First-principles data

Calculations on Cu2HfZr in Pmma with GGA-PBE yield a formation energy per atom of -0.1 eV/atom.

Calculations on S3W in P4/nmm with SCAN (remark: doubtful: it includes the strain energy of another functional's geometry) yield a formation energy per atom of -0.1 eV/atom.

With PBE+D3(BJ), we obtain for AsIn3PSb in Cm (remark: doubtful: it includes the strain energy of another functional's geometry) a formation energy per atom of -0.1 eV/atom.

With r²SCAN, we obtain for Nb3P4Ta in Pmm2 (remark: doubtful: it includes the strain energy of another functional's geometry) a formation energy per atom of -0.8 eV/atom.

When HfO4Ti (orthorhombic alpha-PbO2 type, disordered, Pbcn) is measured, the formation enthalpy is -2034 kJ/mol (powder, 298 K, oxide-melt solution calorimetry with tabulated oxide enthalpies). With GGA-PBEsol, we obtain for HfO4Ti in C2/m (C2/m order with 25% unlike pairs) (remark: doubtful: it includes the strain energy of another functional's geometry) a formation energy per atom of -3.4 eV/atom.

Experimentally, AlCo2Ti (Fm-3m) has a formation enthalpy of -220 kJ/mol (powder, 298 K, high-temperature direct synthesis calorimetry). Calculations on AlCo2Ti in P4/mmm with GGA-PBEsol yield a formation energy per atom of -0.6 eV/atom.

With GGA-PBE, we obtain for Co2RuSi3Ta3 in Pmma a formation energy per atom of -0.5 eV/atom.

With SevenNet-0 (machine-learned potential), we obtain for Cd2Hg2SeTe3 in Pm a formation energy per atom of -0.3 eV/atom.

Calculations on Fe3Mn2Pt3 in Pmm2 with LDA (remark: doubtful: it includes the strain energy of another functional's geometry) yield a formation energy per atom of -0.1 eV/atom.

With GGA-PBE, we obtain for HfSe4Zr in C2/m (remark: doubtful: it includes the strain energy of another functional's geometry) a formation energy per atom of -1.4 eV/atom.

With SCAN, we obtain for Mg7SSeTe5 in Cm (remark: doubtful: it includes the strain energy of another functional's geometry) a formation energy per atom of -1.1 eV/atom.

Calculations on GeSi7C8 in P3m1 with SevenNet-0 (machine-learned potential) yield a formation energy per atom of -0.2 eV/atom.

In the lab, Cu2Se4SnZn (I-4) shows a formation enthalpy of -392 kJ/mol (calorimetry of direct synthesis from the elements). With GGA-PBEsol, we obtain for kesterite-type Cu2Se4SnZn a formation energy per atom of -0.4 eV/atom.

Calculations on Mo2CoPdSi2 in R-3m with LDA yield a formation energy per atom of 0.3 eV/atom.

Calculations on CdCrSeTe in R3m with PET-OMat-S (machine-learned potential) yield a formation energy per atom of -0.2 eV/atom.

Calculations on In2N5Sc2Y in P1 with GGA-PBE (remark: doubtful: it includes the strain energy of another functional's geometry) yield a formation energy per atom of -1.2 eV/atom.

With GGA-PBEsol, we obtain for GeSi3W2 in C2/m a formation energy per atom of -0.3 eV/atom.

With SevenNet-l3i5 (machine-learned potential), we obtain for Br6PbPt in R-3m (remark: doubtful: it relaxed to a cell whose proportions differ from the given one's by over 8%) a formation energy per atom of -0.6 eV/atom.

With PET-OMat-S (machine-learned potential), we obtain for CrHf2N4Ti in P2/m a formation energy per atom of -1.4 eV/atom.

Calculations on As4Mg3Ni3 in P-43m with PW91 (remark: doubtful: it includes the strain energy of another functional's geometry) yield a formation energy per atom of -0.3 eV/atom.

With GGA-PBE, we obtain for C2Li3Pb in Imm2 a formation energy per atom of 0.5 eV/atom.

Calculations on SSeSn in P2_1/m with LDA (remark: doubtful: it includes the strain energy of another functional's geometry) yield a formation energy per atom of -0.4 eV/atom.

In the lab, CeN (Fm-3m) shows a formation enthalpy of -326.4 kJ/mol (298 K). With PBEsol+SOC, we obtain for B1 CeN (remark: doubtful: it includes the strain energy of another functional's geometry) a formation energy per atom of -1.6 eV/atom.

With PBE+D3(BJ), we obtain for ScOBiS2 in P4/nmm a formation energy per atom of -1.7 eV/atom.

With GGA-PBE, we obtain for Mo2Se3Te5W2 in P3m1 (remark: doubtful: it includes the strain energy of another functional's geometry) a formation energy per atom of -0.3 eV/atom.

Calculations on Bi4Ca2HfMn in P-4m2 with GGA-PBE (remark: doubtful: it includes the strain energy of another functional's geometry) yield a formation energy per atom of -0.3 eV/atom.

Calculations on Al8Fe4La in I4/mmm with GGA-PBE yield a formation energy per atom of -0.4 eV/atom.

With PET-OMat-S (machine-learned potential), we obtain for VTiGe2 in Immm a formation energy per atom of -0.3 eV/atom.

Calculations on MnNi6Pt in P4/mmm with LDA (remark: doubtful) yield a formation energy per atom of 0.0 eV/atom.

Calculations on HfMoSe4 in P2/m with LDA (remark: doubtful: it includes the strain energy of another functional's geometry) yield a formation energy per atom of -0.9 eV/atom.

With GGA-PBE, we obtain for GePt2 in Pnma (remark: doubtful) a formation energy per atom of -0.3 eV/atom.

With SevenNet-0 (machine-learned potential), we obtain for GeO12SnTi4 in C2 a formation energy per atom of -2.5 eV/atom.